DFT results

* ScZrZn2 (P4/mmm), (110) surface, 4.6 Å film: HSE06 computed band gap 0.0 eV
* MgScTiS4 (Imma), substitutional Sn on the Ti site (Sn_Ti), substitution level 1/4: r²SCAN density of states within about 0.4 eV of the Fermi level 0.236 states/eV per atom, spin polarisation near the Fermi level 64.13 %, net spin moment of the cell 2.403 μB, largest spin moment on one atom 0.913 μB
* SrCa8Sb6 (R-3), substitutional Se on the Sb site (Se_Sb), substitution level 1/12: PBEsol lattice constant a 8.958 Å, lattice constant c 21.05 Å, mean distance from the doped site to its 7 nearest neighbours 3.201 Å, change in volume per atom -1.551 %
* Na3TeH (Pm-3m), neutral vacancy on the Te sublattice (V_Te), supercell size: 40 atoms, reference: pure elements: HSE06 (remark: doubtful: it includes the strain energy of another functional's geometry) formation energy 4.3 eV
* Ir2Pt (I4/mmm), (100) surface, 5.5 Å film: HSEsol+SOC work function 5.2 eV
* Y5SiSe5 (P-1), neutral Se interstitial, 33-atom cell: r²SCAN density of states within about 0.4 eV of the Fermi level 0.254 states/eV per atom
* (110) TiCoNiCu surface (P4mm), thickness t = 4.2 Å: mBEEF (remark: doubtful) work function 4.3 eV
* KYIn2I6 (R3), neutral vacancy on the I sublattice (V_I) (4-fold site), supercell of 30 atoms: r2SCAN+D3(BJ) net spin moment of the cell 1 μB, largest spin moment on one atom 0.304 μB
* IrCo7Ni2 (C2/m): r²SCAN magnetic moment 1.5 μB/atom
* Sr2CuFeO3S (P4/nmm): TM density of states within about 0.4 eV of the Fermi level 0.276 states/eV per atom, spin polarisation near the Fermi level -62.30 %, largest spin moment on one atom 3.571 μB [experimental value: ordered moment 3.42 μB (for Fe, 1.5 K, neutron powder diffraction)]
* D022 MoNi3 (I4/mmm): r²SCAN density of states within about 0.4 eV of the Fermi level 0.747 states/eV per atom
* Hf2S3Te (Pm), sheet, 1 layer: rev-vdW-DF2 (remark: doubtful) work function 5.1 eV
* Cs2OsO2F4 (C2/m), neutral native F interstitial (F_i), supercell of 36 atoms: PBEsol computed widest gap near the Fermi level 1.123 eV, computed gap between filled and empty levels 0.000 eV
* Pt2PdAl (Fmmm), substitutional Sn on the Al site (Sn_Al), substitution level 1/8: r2SCAN-L density of states within about 0.4 eV of the Fermi level 0.548 states/eV per atom
* RbTiSe2 (C2/c): PBEsol lowest optical phonon at the zone centre (negative if imaginary) 30.79 cm⁻¹
* Zr2ZnSi (Amm2), (010) surface, 5.7 Å film: HSE06 (remark: doubtful: it includes the strain energy of another functional's geometry) surface energy 2.3 J/m2